Computed values

Task: estimate the PET-OMAD-S (machine-learned potential) result for SrZn3Ga (I4mm) (+1.5% biaxial strain in the (110) plane).
Answer: atomic volume 20 Å^3/atom

Q: What does r²SCAN+D3(BJ) give for Zr2GeAsTe2 (#115)?
A: The atomic volume is 22 Å^3/atom.

Q: What does BLYP give for Zr7AlN2 (#225)?
A: The calculated electronic band gap is 0.0 eV.

Task: estimate the RPA@r²SCAN result for TaCr2BC (#26) (remark: doubtful: it includes the strain energy of another functional's geometry).
Answer: ΔH_f 0.0 eV atom⁻¹

Task: estimate the r2SCAN result for YPd2Tl3 (P6/mmm).
Answer: ΔH_f -0.2 eV atom⁻¹

Q: What does LDA give for ordered Sr0.5Ca0.5Cu2O2 (#119) ([100], [001] shear strain component = +4.5%) (remark: doubtful: the cells may differ in a second way, such as a distortion that only some of them made, so their differences needn't come from the stated change)?
A: The directionally averaged hole effective mass (harmonic mean) is 0.716 mₑ.

Task: estimate the MS0 result for Nb3In (#223).
Answer: DOS near E_F (about ±0.2 eV) 1.441 states/eV per atom

Q: What does r2SCAN give for CoRh3Bi4P4 (#1) (-3% biaxial (100) strain at constant perpendicular cell length)?
A: The mean in-plane stress (negative in compression) is -10.22 GPa.

Q: What does EAM (force field) give for PtAuAg2 (#166) (-1.2% uniaxial deformation along [0001])?
A: The strain energy is 0.972 meV per atom and the applied uniaxial stress (σ > 0 for tension) is -1.639 GPa.

Task: estimate the PBEsol result for Co2NiCu3Sn2 (#6) (+1% uniaxial deformation along [001]).
Answer: atomic volume 13 Å^3/atom

Task: estimate the HSE06 result for WRh2 (#139).
Answer: calculated electronic band gap 0.0 eV

Task: estimate the BEEF-vdW result for V5Ru (P4/mmm).
Answer: DOS near E_F (about ±0.2 eV) 0.946 states/eV per atom

Q: What does HSE06 give for In3AuAl3Ge2 (#189)?
A: The atomic volume is 20 Å^3/atom.

Q: What does r²SCAN+D3(BJ) give for C4H6Se4 (#14) (remark: doubtful: the cell's symmetry or starting geometry may have kept it from a lower structure)?
A: The DOS near E_F (about ±0.4 eV) is 0.130 states/eV per atom, the shear modulus (VRH average) is 9.34 GPa and the Hill Young's modulus E_H is 23.80 GPa.

Q: What does LDA give for Ag7Cu (Pmmm)?
A: The DOS near E_F (about ±0.2 eV) is 0.264 states/eV per atom.

Q: What does r²SCAN+D3(BJ) give for Ne (neon) (#229) (under biaxial strain of +2% in the (001) plane) (remark: doubtful: two programs disagree under rVV10)?
A: The atomic volume is 18 Å^3/atom.

Task: estimate the r2SCAN result for Mn7S2Te5 (R3m).
Answer: mass density 4.393 g/cc, mean NN distance 2.617 angstrom, cell parameter a 4.348 angstrom, unit-cell parameter c 75.25 angstrom and average distance from the Mn site to its 4 nearest neighbors 2.678 angstrom

Q: What does PBEsol give for CuInSe2 (copper indium diselenide) (#166) (under biaxial strain of +1.5% in the (0001) plane)?
A: The atomic volume is 20 Å^3/atom.
Experimentally, unstrained CuInSe2 (I-42d) has a volume of 24.24 Å³/atom (diffraction).

Task: estimate the PBEsol+SOC result for CoAg6Al (P4/mmm) (+2.25% biaxial strain in the (001) plane).
Answer: DOS near E_F (about ±0.4 eV) 0.613 states/eV per atom, highest spin magnetic moment among all atomic sites 1.663 Bohr magnetons and maximum on-site orbital magnetic moment (absolute value) 0.163 Bohr magnetons

Q: What does r2SCAN give for CsNaMgPb (#40)?
A: The cell parameter a is 6.718 angstrom, the lattice parameter b is 9.058 angstrom, the unit-cell parameter c is 10.99 angstrom, the mass density is 3.846 g/cc, the mean NN distance is 3.240 angstrom and the minimum first-shell distance around Pb is 2.831 angstrom.

Task: estimate the PET-OMat-S (machine-learned potential) result for RuIrCo (#25).
Answer: bulk modulus 239 GPa

Task: estimate the PBEsol result for Pd2CuIn4 (C2/m) (at 1 GPa).
Answer: calculated electronic band gap 0.0 eV

Q: What does PBEsol give for EuAgSeF (P4/nmm)?
A: The total magnetic moment per atom is 1.7 μ_B/atom.

Task: estimate the HSE06 result for Ba2FePbO6 (#225) (at a pressure of 3 GPa) (remark: not the ground state).
Answer: calculated electronic band gap 0.0 eV